With r2SCAN+rVV10, we obtain for MgGa2H2F6 (space group P-3m1) a heat of formation of -2.40 eV atom⁻¹.
With r2SCAN+U+rVV10, we obtain for LiMo2O4 (space group Imma) a heat of formation of -2.02 eV atom⁻¹.
In the lab, Ca2Si (Pnma) shows a formation enthalpy of -168 kJ/mol, or -0.5804 eV/atom (powder, 298 K, Knudsen effusion mass spectrometry and microbalance). Calculations on orthorhombic Ca2Si (space group Pnma, orthorhombic) with HSE06 yield a heat of formation of -0.48 eV atom⁻¹.
With r2SCAN, we obtain for BiGa2P (space group I-42d, tetragonal) a heat of formation of -0.21 eV atom⁻¹.
With r2SCANh, we obtain for Ba2BiO6Sb (space group R-3, rhombohedral) a heat of formation of -2.23 eV atom⁻¹.
With r2SCAN, we obtain for CuSi4Zr2 (space group Cmcm, orthorhombic) a heat of formation of -0.60 eV atom⁻¹.
With r2SCAN, we obtain for YZrSn (space group P4/nmm) a heat of formation of -0.71 eV atom⁻¹.
Calculations on BaGe2Li2Mg2 (space group R-3m, rhombohedral) with rev-vdW-DF2 yield a heat of formation of -0.47 eV atom⁻¹.